Computed values

BLYP predicts that rock salt LiBr has a unit-cell edge length a of 5.620 Å. Measurements on it find a = 5.5 Å (rock-salt, powder X-ray diffraction).

LAK predicts that face-centered cubic Sr has a volume per atom of 57 Å3/atom. Measurements on it find a volume of 56.32 Å³/atom (diffraction).

HISS predicts that Ru2Ge3 (P-4c2) (on the r2SCAN structure) has a calculated bandgap energy of 0.9 eV. Measurements on it find a band gap of 0.34 eV (tetragonal (high-temperature), high-temperature phase, from resistivity, resistivity vs temperature).

PBE0 gives YSi2 (P6/mmm) a volume per atom of 19 Å3/atom. Measurements on YSi2 (P6/mmm) find a volume of 17.71 Å³/atom (diffraction).

revPBE+D3 predicts that YbVO4 (I41/amd) (remark: without LO-TO splitting) has an ω_max(Γ) of 882 cm-1. In the lab, it shows a highest zone-centre phonon of 901 cm⁻¹ (Raman).

OFR2 predicts that YbAs (Fm-3m) has a unit-cell edge length a of 5.712 Å. Experimentally, YbAs (Fm-3m) has a = 5.698 Å (NaCl type).

mTASK gives 2H-SnS2 (P-3m1) (on the r2SCAN+rVV10 structure) a calculated minimum direct band gap of 2.89 eV. Experimentally, it has a smallest direct gap of 2.88 eV (CdI2 type, single crystal, forbidden direct transitions, optical absorption).

r2SCAN meta-GGA predicts that NaCeP2Se6 (P2_1/c) has a volume per atom of 26 Å3/atom. Measurements on it find a volume of 25.52 Å³/atom (293 K, diffraction).

rev-vdW-DF2 predicts that Zn2P2S6 (C2/m) has a unit-cell edge length a of 5.969 Å, a lattice parameter b of 10.337 Å, a c lattice constant of 6.741 Å and a β of 107.06 deg. Measurements on it find a = 5.958, b = 10.325, c = 6.765 Å (monoclinic layered, single crystal, single-crystal XRD, on the paper's own axes).

B3LYP gives Heusler Ru2VSi a calculated bandgap energy of 0.4 eV.

HSEsol gives α-SrTa2O6 a calculated minimum direct band gap of 4.85 eV. In the lab, SrTa2O6 (Pnma) shows a band gap of 4.4 eV (orthorhombic).

r2SCAN+rVV10 gives PrPt2 (Fd-3m) a volume per atom of 19 Å3/atom. As measured, PrPt2 (Fd-3m) has a volume of 19.09 Å³/atom (diffraction).

optB88-vdW predicts that seligmannite PbCuAsS3 has a volume per atom of 23 Å3/atom. When it is measured, the volume is 22.44 Å³/atom (diffraction).

r2SCANh predicts that BaMnF4 (Cmc21) has a unit-cell edge length a of 4.234 Å, a lattice parameter b of 15.043 Å and a c lattice constant of 5.947 Å. In experiments on it, a = 4.22, b = 15.1, c = 6 Å (255 K, diffraction, on the paper's own axes).

r2SCAN meta-GGA gives cubic BAs a modulus of elasticity in shear (isotropic) of 136 GPa, an aggregate Young's modulus of 309 GPa, an orientation-averaged Poisson's ratio of 0.132, a second-order elastic constant C11 of 287 GPa, a second-order elastic constant C12 of 65.8 GPa and a second-order elastic constant C13 of 65.8 GPa. Experimentally, it has a shear modulus of 128 GPa (cubic), a Young's modulus of 388 GPa (cubic, single crystal), a Poisson's ratio of 0.22 (cubic), a C11 of 291 GPa (single crystal, 295 K, picosecond interferometry) and a C12 of 76 GPa (single crystal, 295 K, picosecond interferometry).

B3LYP predicts that OsGe2 (C2/m) has a calculated minimum direct band gap of 1.04 eV.

DFT-LDA predicts that rock salt EuS (Fm-3m) has a second-order elastic constant C33 of 186 GPa, a second-order elastic constant C44 of 31.8 GPa and a second-order elastic constant C66 of 31.8 GPa. Experimentally, it has a C44 of 27 GPa (ultrasonic velocity).

DD-RSH-CAM with spin-orbit coupling predicts that Nowotny–Juza LiCdP (on the r2SCAN structure) has a calculated minimum direct band gap of 1.47 eV. In experiments on it, the band gap is 1.3 eV (half-Heusler).

revPBE gives USi3 (Pm-3m) a formation enthalpy of -0.4 eV atom⁻¹. In experiments on it, the formation enthalpy is -31.6 kcal/mol (298 K).

RPBE predicts that fergusonite LaNbO4 (C2/c) has a static k value of 19. In experiments on LaNbO4 (C2/c), the static permittivity is 19.3 (ceramic, at microwave frequency).

SCAN gives TiMn2 (P6_3/mmc) a Ti spin moment of 0.43 μB and a Mn spin moment of 2.60 μB.

r2SCAN meta-GGA gives NaMnF3 (Pnma) a modulus of elasticity in shear (isotropic) of 28.3 GPa, an aggregate Young's modulus of 74.5 GPa, an orientation-averaged Poisson's ratio of 0.315, a second-order elastic constant C11 of 126 GPa, a second-order elastic constant C12 of 44.7 GPa and a second-order elastic constant C13 of 55.6 GPa.

rVV10 predicts that monazite LaPO4 has an incompressibility of 113 GPa. Experiment gives LaPO4 (P21/c) a bulk modulus of 99 GPa (monazite).

r2SCAN with independent particles and HSE06's gap, where absorption reaches 1 per μm predicts that Na3MoO4Cl (P4/nmm) (on the r2SCAN structure) has a calculated optical gap of 6.05 eV.

r2SCAN meta-GGA predicts that MnGa4 (Im-3m) (remark: in its own antiferromagnetic order) has a magnetic moment per atom of 0.0 μB/atom.

PET-OMATPES (a learned potential that was trained on r2SCAN), at its own relaxed structure and not DFT's gives fluorite-type BaF2 a formation enthalpy of -4.2 eV atom⁻¹. Measurements on it find a formation enthalpy of -286.9 kcal/mol (single crystal, 298 K).

DFT (PBE) gives Sb2O5 (C2/c) a volume per atom of 12 Å3/atom. Measurements on it find a volume of 11.37 Å³/atom (diffraction).

BEEF-vdW predicts that beta-brass (CuZn) (Pm-3m) has an incompressibility of 103 GPa. Experiment gives it a bulk modulus of 116.2 GPa (298 K, adiabatic).

r2SCAN+U predicts that alpha-Fe2O3 (R-3c) has a Fe spin moment of 3.89 μB. Experiment gives it an ordered moment of 4.22 μB (powder, for Fe, neutron diffraction).

rev-vdW-DF2 gives perovskite KNiF3 (Pm-3m) a second-order elastic constant C33 of 157 GPa, a second-order elastic constant C44 of 35.2 GPa and a second-order elastic constant C66 of 35.2 GPa.

vdW-DF2 gives B20 PtAl (P213) a formation enthalpy of -1.0 eV atom⁻¹. When PtAl (P213) is measured, the formation enthalpy is -1.04 eV/atom (298 K).

r2SCAN meta-GGA gives CoP (Pnma) a cohesive energy (Ec) of 4.55 eV atom⁻¹.